CoRhFeGa in Pmmm was studied in TM, where its total magnetic moment per atom equals 1.15 Bohr magnetons per atom. AgCuNi₂O₄ in P6̄m2 was studied in r2SCAN, where its total magnetic moment per atom equals 0.25 Bohr magnetons per atom. CaRhCoP2 in I-4m2 (+4.5% shear strain between [110] and [001]) was studied in r2SCAN+rVV10, where its total magnetic moment per atom equals 0.24 Bohr magnetons per atom. InCrO₂ in R3̄m (+1.5% equibiaxial strain in (112̄0), other strain components zero) was studied in HSE06, where its total magnetic moment per atom equals 0.75 Bohr magnetons per atom. MnIrCoPb in F4̄3m (pressure: 12 GPa) was studied in LDA, where its total magnetic moment per atom equals 1.26 Bohr magnetons per atom. Within r2SCAN, TaTiMn₄ in F4̄3m (remark: doubtful) is found to have a total magnetic moment per atom of 0.89 Bohr magnetons per atom. Within HISS, Ni₃Pd in Pm3̄m (using the Ni₃Fe cell parameters) is found to have a total magnetic moment per atom of 0.71 Bohr magnetons per atom. Measurements on unstrained Ni0.75Pd0.25 (alloy, Fm-3m) find a saturation moment per atom of 0.59 μB. Within PBEsol, NiCo3 in Pmmm is found to have a total magnetic moment per atom of 1.37 Bohr magnetons per atom. manganese metagermanate ilmenite was studied in PBEsol+SOC, where its total magnetic moment per atom equals 0.00 Bohr magnetons per atom. TiCo₂Al₂ in I4/mmm (pressure: 4 GPa) was studied in PBEsol, where its total magnetic moment per atom equals 0.51 Bohr magnetons per atom. Dy2ScInO in P4/mmm was studied in r2SCAN, where its total magnetic moment per atom equals 1.84 Bohr magnetons per atom. Ti₂Co in I4/mmm (pressure: 2 GPa) was studied in HSE06, where its total magnetic moment per atom equals 0.17 Bohr magnetons per atom. Fe₂NiZnN in P4/mmm was studied in r2SCAN+rVV10, where its total magnetic moment per atom equals 1.00 Bohr magnetons per atom. Within PBEsol+SOC, Ta2W3Mn in R-3m is found to have a total magnetic moment per atom of 0.17 Bohr magnetons per atom. RuCd₂ in P4/mmm was studied in PBEsol, where its total magnetic moment per atom equals 0.08 Bohr magnetons per atom. Within HSE06, MnIr₂Ga in P4/mmm is found to have a total magnetic moment per atom of 1.10 Bohr magnetons per atom. IrCoNi₂Si₂ in P4mm (using the IrPdNi₂Si₂ cell parameters) was studied in PBEsol, where its total magnetic moment per atom equals 0.16 Bohr magnetons per atom. Rb₂MnI₅Br in I4mm was studied in PBEsol+U, where its total magnetic moment per atom equals 0.35 Bohr magnetons per atom. Within PBEsol, Co₂AlGe in P4/mmm is found to have a total magnetic moment per atom of 0.29 Bohr magnetons per atom. Within MVS, TiVO4 in Pnc2 is found to have a total magnetic moment per atom of 0.17 Bohr magnetons per atom. PtNi₅ in P6̄m2 (using the CoNi₅ cell parameters) was studied in WC, where its total magnetic moment per atom equals 0.57 Bohr magnetons per atom. Within PBEsol, KNdSe₂ in R3̄m is found to have a total magnetic moment per atom of 0.75 Bohr magnetons per atom. Within OFR2, CrSb₂ (chromium diantimonide) in I4/mcm is found to have a total magnetic moment per atom of 0.70 Bohr magnetons per atom. Measurements on CrSb2 (I4/mcm) find a saturation moment per atom of 0.4 μB (saturation moment). Within HSE12s, paramontroseite vanadium(IV) oxide ((010) biaxial strain, ε = -1.2%) is found to have a total magnetic moment per atom of 0.33 Bohr magnetons per atom. Within LDA, BeMn₃Te₄ in Cm is found to have a total magnetic moment per atom of 0.00 Bohr magnetons per atom. CsDyS2 in P63/mmc was studied in LDA+U+SOC, where its total magnetic moment per atom equals 1.22 Bohr magnetons per atom. GdLaN₂ in R3̄m was studied in r2SCAN, where its total magnetic moment per atom equals 1.75 Bohr magnetons per atom. Fe2CoPtNi2 in P4mm was studied in r2SCAN+rVV10, where its total magnetic moment per atom equals 1.58 Bohr magnetons per atom. wolframite nickel tungsten oxide ((100) biaxial strain, ε = +1.5%) was studied in r2SCAN+rVV10 (remark: not the ground state), where its total magnetic moment per atom equals 0.33 Bohr magnetons per atom. Within r2SCAN, Sc₄HfTiCo₆ in I4/mmm (remark: doubtful) is found to have a total magnetic moment per atom of 0.21 Bohr magnetons per atom. Within LDA+U+SOC, GdNi₄Sn in Cmmm is found to have a total magnetic moment per atom of 1.18 Bohr magnetons per atom. TiVGe in P6̄2m was studied in TPSS, where its total magnetic moment per atom equals 0.27 Bohr magnetons per atom.